Calculated properties

Task: estimate the DFT-PBEsol result for tetragonal BaAgAl₃ [I4mm, #107].
Answer: V/N 22.8 A^3/atom

Task: estimate the HSE06+D3 result for ZrSn2S4Se2 [C2/m] (-1.5% biaxial strain in the (001) plane).
Answer: V/N 23.9 A^3/atom

Q: What does DFT (r2SCAN) give for orthorhombic Ba₃Sr₃Zn₂CdGa₃ [Imm2, #44]?
A: The V/N is 32.2 A^3/atom.

Experiment gives C4H8Cl2N8Zn (P21/c) at ambient pressure a volume of 12.12 Å³/atom (293 K, diffraction).
Q: What does r2SCAN+rVV10 give for monoclinic C₄H₈Cl₂N₈Zn [P2₁/c, #14] (P = 1.5 GPa)?
A: The V/N is 10.5 A^3/atom.

Q: What does DFT (r2SCAN) give for rhombohedral In₇PAs₂Sb₄ [R3m, #160]?
A: The V/N is 31.9 A^3/atom.

Q: What does DFT-PBEsol give for orthorhombic FeCoB₂ [Amm2, #38]?
A: The V/N is 7.6 A^3/atom.

Experimentally, NpAs2 (P4/nmm) has a volume of 20.95 Å³/atom (diffraction).
Q: What does DFT (LDA) give for tetragonal NpAs₂ [P4/nmm, #129]?
A: The V/N is 19.6 A^3/atom.

Q: What does DFT-PBEsol give for rhombohedral Y₄Ag₂ZnGa [R3̄m, #166]?
A: The V/N is 22.6 A^3/atom.

Task: estimate the DFT (LDA) result for tetragonal Mg₂Nb₂Sc [I4/mmm, #139].
Answer: V/N 19.0 A^3/atom

Q: What does PET-OMat-S (machine-learned potential) give for monoclinic Ti₃Rh₆MnFe₂ [C2/m, #12] (remark: not the ground state)?
A: The V/N is 14.0 A^3/atom.

Q: What does PET-OMat-S+D3(BJ) (machine-learned potential) give for Na2LiCu3C6 [R32]?
A: The V/N is 17.3 A^3/atom.

Q: What does MACE-MPA-0 (machine-learned potential) give for monoclinic In₂Ga₃P₄As [Cm, #8] ([100] axis strained uniaxially by -2%)?
A: The V/N is 23.4 A^3/atom.

Q: What does DFT-PBEsol give for tetragonal Ti₁₀Mn₈FeCo [I4/mmm, #139]?
A: The V/N is 12.6 A^3/atom.

Q: What does DFT (r2SCAN) give for monoclinic SnSi₄O₉ [C2, #5]?
A: The V/N is 11.2 A^3/atom.

As measured, UO2Cl2 (Pnma) has a volume of 20.99 Å³/atom (diffraction).
Task: estimate the DFT (LDA) result for UO2Cl2 [R-3m].
Answer: V/N 18.1 A^3/atom

Q: What does DFT-PBEsol give for tetragonal TaMnPt₆ [P4/mmm, #123]?
A: The V/N is 15.0 A^3/atom.